When the (11-20) surface plane of CrNaSe2 [R-3m, #166] (7.4 Å film) is calculated with PBEsol, the total magnetic moment per atom is 0.75 Bohr magnetons per atom.

Experimentally, CrCl3 (R-3) has an ordered moment of 2.86 μB (single crystal, for Cr, 5.5 K, single-crystal neutron diffraction). When rhombohedral CrCl3 [R-3] is calculated with LDA, the largest atomic spin magnetic moment is 2.693 Bohr magnetons.